First-principles data

## Mg₂As₂O₇ [P3̄, #147]
r²SCAN results
average volume per atom: 10 A^3/atom
measured: Mg2As2O7 (C2/m): volume 11.77 Å³/atom (diffraction)

## FeNi₃Si₂P₁₀ [P1̄, #2], (1 1 1̄) facet, spin polarization neglected
r²SCAN results
specific surface energy: 1.3 J m-2